First-principles data

Task: estimate the r2SCAN+rVV10 result for C10H8Cl2N2O3S2Sb2 (P-1).
Answer: mean atomic volume 13.9 Å^3/atom

Task: estimate the DFT (r2SCAN) result for YRhZn2 (Cmcm).
Answer: mean atomic volume 17.8 Å^3/atom

Q: What does r2SCAN+rVV10 give for FeVTe4 (C2/m)?
A: The mean atomic volume is 25.9 Å^3/atom.

Q: What does DFT (r2SCAN) give for Ni14PtSn (Amm2)?
A: The mean atomic volume is 11.5 Å^3/atom.

Q: What does DFT (r2SCAN) give for KCuF4 (P21/c)?
A: The mean atomic volume is 14.9 Å^3/atom.

Q: What does r2SCAN+U give for TlFe(AsO4)2 (I-4m2)?
A: The mean atomic volume is 11.9 Å^3/atom.

Task: estimate the DFT (r2SCAN) result for In3Ga3Sn (R-3).
Answer: mean atomic volume 23.8 Å^3/atom

Q: What does r2SCAN+U give for FeNbO4 (C2/m)?
A: The mean atomic volume is 12.8 Å^3/atom.
Experimentally, FeNbO4 (C2/m) has a volume of 12.11 Å³/atom (diffraction).

Task: estimate the DFT (r2SCAN) result for LiSr2Co2N3 (C2/c).
Answer: mean atomic volume 14.8 Å^3/atom

Task: estimate the DFT (r2SCAN) result for Ba2ZnNpO6 (Fm-3m).
Answer: mean atomic volume 14.6 Å^3/atom

Task: estimate the r2SCAN+rVV10 result for BaSnS2 (P21/m).
Answer: mean atomic volume 28.8 Å^3/atom
Experimentally, BaSnS2 (P21/c) has a volume of 28.57 Å³/atom (diffraction).

Q: What does DFT (r2SCAN) give for Ti3AuIn2 (P4/mmm)?
A: The mean atomic volume is 18.5 Å^3/atom.